Simulation summary

Calculations on CrB-type ZrAl (Cmcm) with DFT (PBEsol) yield a cell length a of 3.3218 Å, a cell length b of 10.8517 Å and a lattice constant c of 4.2612 Å. Experimentally, it has a = 3.353, b = 10.866, c = 4.266 Å (on the paper's own axes).

Calculations on h-BN-like Al0.75Sc0.25N with 8.33% Lu substitution on the cation sublattice, layers constrained to be planar (no applied stress, one SQS realization with cell contents Al32Sc12Lu4N48) with DFT (PBEsol) (remark: not checked against measurements) yield a cell length a of 3.450 Å and a c of 4.307 Å.

Calculations on wurtzite Al0.67Sc0.33N with Ca on 4.17% of the cation sites and Ti on 4.17% of the cation sites (stress-free, one quasi-random Al28Sc16Ti2Ca2N48 cell) with HSE06 hybrid DFT (remark: not checked against measurements) yield a cell length a of 3.303 Å and a c of 5.008 Å.

Calculations on Sc-doped wurtzite GaN with Sc on 41.7% of cation sites ((0001) film, biaxial strain ε = 0%, one quasi-random cation arrangement in a Ga28Sc20N48 cell) with r2SCAN meta-GGA (remark: not checked against measurements) yield a cell length a of 3.337 Å and a c of 5.203 Å.

Calculations on cubic InCa (Pm-3m) with r2SCAN meta-GGA (remark: the lattice has imaginary phonons at 295 K in one or more functionals) yield a cell length a of 3.840 Å. When it is measured, a = 3.856 Å (CsCl type).

Calculations on Sc-doped wurtzite AlN with Sc on 16.7% of cation sites ((0001) film, biaxial strain ε = -1%, one quasi-random cation arrangement in an Al40Sc8N48 cell) with DFT (PBEsol) (remark: not checked against measurements) yield a cell length a of 3.155 Å and a c of 5.043 Å.

With DFT (PBEsol), we obtain for (Ca, Si) co-doped layered hexagonal GaN with 16.7% Ca and 16.7% Si on the cation sites, layers held flat (no applied stress, one SQS realization with cell contents Ga32Ca8Si8N48) (remark: not checked against measurements) a cell length a of 3.405 Å and a c of 4.605 Å.

Calculations on anatase TiO2:Sc,Li (2 Sc replacing Ti, 2 interstitial Li, 8-formula-unit cell) (minimum-energy configuration among those examined, no residual stress, sp. gr. P-1, anatase parent-cell axes (a ≤ b)) with r2SCAN+rVV10 (remark: not checked against measurements; functionals give different space groups) yield an a-axis length of 3.882 Å, a b-axis length of 3.909 Å, a lattice constant c of 9.493 Å, a cell volume per formula unit of 36.01 Å3 and a largest absolute difference between a cell angle and 90° of 0.6 °.

With r2SCAN+rVV10, we obtain for Pca2₁ HfO2 with 6.25% Sn on the cation sites ((001) film, biaxial strain ε = -2%, one quasi-random cation arrangement in a Hf30Sn2O64 cell) (remark: not checked against measurements) a cell length a of 5.130 Å, a b-axis lattice constant of 4.915 Å and a c of 5.111 Å.

With r2SCAN meta-GGA, we obtain for cubic CaF2 (Fm-3m) (isostructural with calcium fluoride) a cell length a of 5.435 Å. Measurements on it find a = 5.463 Å (fluorite).

With r2SCAN meta-GGA, we obtain for polar orthorhombic (Pca21) HfO2 with In on 12.5% of the cation sites and Ta on 12.5% of the cation sites (no applied stress, one SQS realization with cell contents Hf24In4Ta4O64) (remark: not checked against measurements) a cell length a of 5.256 Å, a b-axis lattice constant of 5.020 Å and a c of 5.063 Å.

Calculations on a (110)-stacked superlattice of MgO and BeO, both in the sodium chloride structure (5 and 1 cation planes in turn, stress-free, space group Pm, pseudocubic axes a ≤ b) with r2SCAN+rVV10 (remark: not checked against measurements) yield an a-axis length of 4.143 Å, a b-axis length of 4.143 Å, a lattice constant c of 4.214 Å, a cell volume per formula unit of 18.08 Å3 and a largest absolute difference between a cell angle and 90° of 1.0 °.

With DFT-LDA, we obtain for zinc blende Al0.75Sc0.25N doped with 2.08% La on the cation sites (no applied stress, one SQS realization with cell contents Al35Sc12LaN48) (remark: not checked against measurements) a cell length a of 4.481 Å.

Calculations on cubic Si (Fd-3m) with RPBE yield a cell length a of 5.498 Å.

Calculations on rocksalt GaN with O on 12.5% of the anion sites and compensating vacancies on 4.17% of the cation sites (no applied stress or strain, modeled with a Ga46N42O6 cell) with DFT-LDA (remark: not checked against measurements) yield a cell length a of 4.192 Å.

With r2SCAN meta-GGA, we obtain for hexagonal GaAuMg (P-62m) a cell length a of 7.355 Å and a lattice constant c of 3.398 Å. In the lab, it shows a = 7.368, c = 3.374 Å (296 K, X-ray diffraction).

Calculations on orthorhombic CoLuGe2 (Cmcm) (axes a < c < b) with r2SCAN meta-GGA yield a cell length a of 4.034 Å, a cell length b of 16.510 Å and a lattice constant c of 4.057 Å.

With r2SCAN+rVV10, we obtain for charge-compensated wurtzite GaN with 2.08% of the cation sites and 2.08% of the N sites vacant (no applied stress or strain, modeled with a Ga47N47 cell) a cell length a of 3.184 Å and a c of 5.186 Å.

Calculations on wurtzite GaN co-doped with Zn (8.33% of cation sites) and Hf (8.33% of cation sites) (no applied stress, one SQS realization with cell contents Ga40Zn4Hf4N48) with r2SCAN+rVV10 (remark: not checked against measurements) yield a cell length a of 3.220 Å and a c of 5.191 Å.

With RPBE, we obtain for tetragonal Cu2CaGe2 (I4/mmm) a cell length a of 4.2177 Å and a lattice constant c of 10.3539 Å. Experimentally, it has a = 4.14, c = 10.23 Å.

Calculations on wurtzite AlN with Zn on 18.8% of the cation sites and compensating vacancies on 6.25% of the N sites (stress-free, one quasi-random Al39Zn9N45 cell) with r2SCAN meta-GGA (remark: not checked against measurements) yield a cell length a of 3.155 Å and a c of 5.039 Å.

Calculations on perovskite CaZrO3 ((001) film at +2% biaxial strain, space group P21/m, pseudocubic axes a ≤ b) with r2SCAN+rVV10 (remark: not checked against measurements) yield an a-axis length of 4.079 Å, a b-axis length of 4.079 Å, a lattice constant c of 3.954 Å, a cell volume per formula unit of 65.76 Å3, an average cation–anion–cation bond angle between linked octahedra of 145.7 ° and a largest absolute difference between a cell angle and 90° of 2.0 °.

Calculations on rs-MgO (16-f.u. supercell, 8 Mg replaced with Be) (single stress-free SQS cell, P1, axes a_pc ≤ b_pc ≤ c_pc) with r2SCAN+rVV10 (remark: not checked against measurements; the rock-salt cell is probably only metastable) yield an a-axis length of 4.083 Å, a b-axis length of 4.084 Å, a lattice constant c of 4.253 Å, a cell volume per formula unit of 17.69 Å3 and a largest absolute difference between a cell angle and 90° of 3.4 °.

Calculations on wurtzite AlN with Nd on 16.7% of the cation sites (stress-free, one quasi-random Al40Nd8N48 cell) with DFT (PBEsol) (remark: not checked against measurements) yield a cell length a of 3.244 Å and a c of 5.149 Å.

Calculations on wurtzite GaN doped with Ca on 6.25% of cation sites and charge-compensated by vacancies on 2.08% of the N sites (no applied stress, one SQS realization with cell contents Ga45Ca3N47) with DFT (PBEsol) (remark: not checked against measurements) yield a cell length a of 3.220 Å and a c of 5.218 Å.

Calculations on zinc blende AlN with Ti on 4.17% of the cation sites and C on 4.17% of the anion sites (stress-free, one quasi-random Al46Ti2C2N46 cell) with DFT (PBEsol) (remark: not checked against measurements) yield a cell length a of 4.393 Å.

With r2SCAN+rVV10, we obtain for perovskite LaAlO3 ((001) film at -1% biaxial strain, space group I4/mcm, pseudocubic axes a ≤ b) (remark: not checked against measurements) an a-axis length of 3.743 Å, a b-axis length of 3.743 Å, a lattice constant c of 3.818 Å, a cell volume per formula unit of 53.49 Å3 and an average cation–anion–cation bond angle between linked octahedra of 172.4 °.

Calculations on ZrO2 (polar orthorhombic Pca2₁) doped with Mg on 6.25% of the cation sublattice and charge-balanced by vacancies on 3.12% of O sites (no applied stress, one SQS realization with cell contents Zr30Mg2O62) with r2SCAN+rVV10 (remark: not checked against measurements) yield a cell length a of 5.239 Å, a b-axis lattice constant of 5.067 Å and a c of 5.096 Å.

Calculations on a SrTiO3–BaTiO3 perovskite superlattice with (110) orientation (1 and 3 cation planes in turn, stress-free, space group Pm, pseudocubic axes a ≤ b) with r2SCAN+rVV10 (remark: not checked against measurements) yield an a-axis length of 3.983 Å, a b-axis length of 3.983 Å, a lattice constant c of 3.968 Å, a cell volume per formula unit of 62.94 Å3, an average cation–anion–cation bond angle between linked octahedra of 173.0 ° and a largest absolute difference between a cell angle and 90° of 0.2 °.

Calculations on (Zn, Ti) co-doped layered hexagonal AlN with 8.33% Zn and 8.33% Ti on the cation sites, layers held flat (no applied stress, one SQS realization with cell contents Al40Zn4Ti4N48) with r2SCAN+rVV10 (remark: not checked against measurements) yield a cell length a of 3.313 Å and a c of 4.201 Å.

Calculations on wurtzite AlN co-doped with Mg (25% of cation sites) and Ta (12.5% of cation sites) ((0001) film, biaxial strain ε = +1%, one quasi-random cation arrangement in an Al30Mg12Ta6N48 cell) with DFT-LDA (remark: not checked against measurements) yield a cell length a of 3.233 Å and a c of 4.944 Å.

With DFT (PBEsol), we obtain for a rutile TiO2 supercell (8 formula units) with 1 Si substituting for Ti ((110)-oriented film, pseudomorphic on RuO2, P1 symmetry, axes of the ideal rutile cell with a ≤ b) (remark: not checked against measurements; for one orientation of the dopants) an a-axis length of 4.461 Å, a b-axis length of 4.463 Å, a lattice constant c of 3.094 Å, a cell volume per formula unit of 30.80 Å3 and a largest absolute difference between a cell angle and 90° of 0.2 °.